DFT results

optB88-vdW predicts that intermetallic CaIrGaMg in R3m has a V/N of 22.1 Å³/atom. HSE12 gives Cs2PtI6 in Fm-3m a calculated band-gap energy of 1.78 eV. Experimentally, Cs2PtI6 (Fm-3m) has a band gap of 1.3 eV (powder, experimental gap). HSE06 predicts that the barium tin lead oxide Ba2SnPbO6 in R3 (remark: doubtful: it includes the strain energy of another functional's geometry) has a mixing energy relative to BaSnO3 and BaPbO3 in the R-3 structure of 1.684 meV atom⁻¹. PBEsol predicts that the scandium tantalum phosphide ScTaP2 in P4/mmm has a lowest Γ-point phonon frequency excluding acoustic modes (imaginary reported as negative) of 109.9 cm^-1.